{"formula": "antifluorite Li2S", "sg": "Fm-3m", "case": "neutral H interstitial, 48-atom cell", "xc": "r2SCAN", "calculated largest Eg near the Fermi energy [eV]": 1.749, "calculated E_gap (HOMO-LUMO) [eV]": 1.749}
{"formula": "C16 Zr2Ni", "sg": "I4/mcm", "case": "(101) surface, 6.0 Å film", "xc": "PBEsol", "electron work function [eV]": 3.65}
{"formula": "K5Cl4Br", "sg": "R-3m, #166", "case": "(11-20) slab, slab thickness = 4.6 Å", "xc": "PBE", "electron affinity [eV]": 1.57}
{"formula": "TaW2ZrSeS7", "sg": "Pm, #6", "xc": "LDA", "remark": "doubtful: it includes the strain energy of another functional's geometry", "ΔHf [eV per atom]": -1.15}
{"formula": "tetragonal FeTe", "sg": "P4/nmm", "case": "sheet, 4 layers", "xc": "LDA", "magnetic moment [Bohr magnetons per atom]": 0.97}
{"formula": "PbZnTe2", "sg": "P63mc, #186", "case": "free-standing 2D crystal, 3-layer stack", "xc": "HSE06", "calculated energy gap [eV]": 1.01}
{"formula": "Ti4MoN5", "sg": "C2/m, #12", "case": "point defect S_N (next to 2 Mo and 4 Ti), 1/15 substitution", "xc": "r2SCAN", "remark": "doubtful: it includes the strain energy of another functional's geometry", "ΔE_sub [eV]": 2.41}
{"formula": "beta-Sn3N4", "measured": "Sn3N4 (Fd-3m): Vickers hardness 11 GPa (load 1 N)", "xc": "PBE", "remark": "doubtful", "C44 [GPa]": 33.79, "ν (Hill average)": 0.351, "empirical-model Hv [GPa]": 5.217, "longitudinal wave velocity of the polycrystalline aggregate [km s⁻¹]": 5.119, "vt (polycrystal) [km s⁻¹]": 2.454, "θD^el [K]": 319.2}
{"formula": "BaFeO3", "sg": "Pm-3m, #221", "xc": "HSEsol", "largest atomic spin magnetic moment [Bohr magnetons]": 3.470}
{"formula": "GaAlB2N4", "sg": "Cm, #8", "case": "point defect Mg_Ga, 1/4 substitution", "xc": "PET-OMat-S (machine-learned potential)", "ΔE_sub [eV]": 0.99}
{"formula": "rucklidgeite (PbBi2Te4)", "sg": "R-3m", "case": "sheet, 1 layer", "xc": "optB86b-vdW", "ionization potential (IP) [eV]": 5.53}
{"formula": "GaAlNP", "sg": "Pm, #6", "case": "point defect Ge_N (next to 3 Al and 1 Ga), 1/8 substitution", "xc": "PBEsol", "DOS near EF (about ±0.4 eV) [states/eV per atom]": 0.127}
{"formula": "GaTe", "case": "free-standing 2D crystal", "xc": "LDA", "ionization potential (IP) [eV]": 5.05}
{"formula": "Cs6InAs3", "sg": "P21/m, #11", "xc": "r2SCAN", "ΔHf [eV per atom]": -0.58}
{"formula": "BAlIn2Sb2As2", "sg": "Amm2", "xc": "r2SCAN", "average bond length from In to its 4 closest atoms [Å]": 2.707}
{"formula": "Ge9Si5", "sg": "Cm", "xc": "PBEsol", "cell parameter a [Å]": 6.832, "b lattice parameter [Å]": 3.944, "c [Å]": 22.63}